Comparing methods with experiment: lattice constant a

RbTiBr3 (P63/mmc). Measurements give 7.527 Å (experimental cell quoted from ICSD 154257). Calculations give 7.562 Å with GGA-PBEsol.

hexagonal K2MnF6. In the lab it is 5.719 Å. Calculations give 5.836 Å with PBE+U.

GeBi2Te4 (R-3m). Measurements give 4.318 Å (trigonal, XRD) and 4.328 Å (powder XRD). Calculations give 4.376 Å with GGA-PBE, 4.333 Å with r2SCAN+rVV10 and 4.361 Å with rev-vdW-DF2.

eta-carbide-type Zr4Pd2O. Experiment gives 12.462 Å (cubic eta-carbide type, powder, 300 K, synchrotron XRD) and 12.453 Å (diffraction). Calculations give 12.38 Å with GGA-PBEsol.